Computed values

Crystal; Space group; Theory; Result; experiment
rhombohedral lutetium tantalum chloride (LuTa₆Cl₁₈); #148; HSE06; "calculated direct band gap 0.71 eV; calculated band gap in the presence of spin-orbit coupling 0.68 eV"; -
ZnFe(O2)F5; Imma; r2SCAN+U; calculated direct band gap 2.99 eV; -
cubic ruthenium ditelluride; #205; GW (G₀W₀@HSE06); "calculated direct band gap 0.81 eV; calculated band gap in the presence of spin-orbit coupling 0.70 eV; calculated lowest direct bandgap including spin-orbit interaction 0.79 eV"; band gap = 0.39 eV (single crystal, optical absorption)
trigonal zinc(II) oxide; #156; GW (G₀W₀@r2SCAN); "calculated direct band gap 3.03 eV; calculated band gap in the presence of spin-orbit coupling 3.00 eV; calculated lowest direct bandgap including spin-orbit interaction 3.00 eV"; ZnO (P63mc): band gap = 3.34 eV, band gap = 3.2 eV (300 K)